First-principles data

- PtCoNi in P3m1: EAM (force field) cell volume per atom 12.4 Å3/atom
- Ga3In4As4Sb3 in R3m, -1% biaxial strain in the (0001) plane: SOGGA11 cell volume per atom 28.6 Å3/atom
- A15 Cr3Rh in Pm-3n, +0.5% biaxial strain in the (001) plane: r2SCAN+SOC cell volume per atom 12.2 Å3/atom
- CSi3 in P3m1: DFT (PBEsol) cell volume per atom 14.6 Å3/atom
- MnMo₇ in P4/mmm, -0.8% equibiaxial strain in (100): SevenNet-l3i5 (machine-learned potential) cell volume per atom 15.5 Å3/atom
- C₁₈H₁₀Cl₂O₂S₂ in P-1, -0.75% [100] uniaxial strain: PET-OMAD-S+D3(BJ) (machine-learned potential) cell volume per atom 10.5 Å3/atom; vs experiment: unstrained C18H10Cl2O2S2 (P-1): volume 11.20 Å³/atom (130 K, diffraction)
- KTlO in C2/m: DFT (PBEsol) cell volume per atom 23.0 Å3/atom; vs experiment: volume 23.41 Å³/atom (diffraction)
- SnHf₂SSe₅ in Cm: rev-vdW-DF2 cell volume per atom 25.2 Å3/atom
- GaAl₄BP₆ in Cm, +3% [010] uniaxial strain: r2SCAN meta-GGA cell volume per atom 19.2 Å3/atom
- ZnCuMo₂O₈ in P-1, at p = 8 GPa: MACE-MPA-0 (machine-learned potential) cell volume per atom 11.0 Å3/atom
- Cd₃MgS₂Te₂ in Pmm2, +1.6% equibiaxial strain in (100): BLYP+D3 cell volume per atom 29.6 Å3/atom
- Chevrel-phase Mo₃S₄, -0.75% [1-100] uniaxial strain: BEEF-vdW cell volume per atom 19.5 Å3/atom; vs experiment: unstrained Mo3S4 (R-3): volume 18.99 Å³/atom (diffraction)
- GaIn₂AlN₄ in P4/mmm: SevenNet-l3i5 (machine-learned potential) cell volume per atom 11.4 Å3/atom
- CaAsO3 in R-3: DFT (PBEsol) cell volume per atom 11.5 Å3/atom
- YTiH6 in Fm-3m: DFT (PBEsol) cell volume per atom 14.6 Å3/atom
- MnCo₂Al₃ in I4/mmm: r2SCAN meta-GGA (remark: doubtful) cell volume per atom 12.1 Å3/atom
- C₂H₂N₄O₁₂ in P2₁/c, -1.2% equibiaxial strain in (010): r2SCAN+D3(BJ) cell volume per atom 11.0 Å3/atom; vs experiment: unstrained C2H2N4O12 (P21/c): volume 11.43 Å³/atom (173 K, diffraction)
- Ba₄AgAu₂Bi in R-3m: PET-OMat-S (machine-learned potential) cell volume per atom 36.2 Å3/atom
- full-Heusler MnFe₂Si, -2% equibiaxial strain in (001): DFT (PBEsol) cell volume per atom 10.4 Å3/atom; vs experiment: unstrained MnFe2Si (Fm-3m): volume 10.92 Å³/atom (diffraction)
- ordered Ti₀.₅Zr₀.₅O₂ in C2/m: SevenNet-0 (machine-learned potential) cell volume per atom 13.8 Å3/atom
- BeZnTe2 in P-4m2, -1.5% biaxial strain in the (001) plane: PET-OMat-S+D3(BJ) (machine-learned potential) cell volume per atom 24.5 Å3/atom
- Ti₂SnSe₆ in P-31m: r2SCAN+D3(BJ) cell volume per atom 23.5 Å3/atom
- SrNiPtSn₂ in P4/nmm: DFT (PBEsol) cell volume per atom 21.6 Å3/atom
- Ga₄Al₂AsSb₅ in C2, -1% equibiaxial strain in (001): DFT (PBEsol) cell volume per atom 27.3 Å3/atom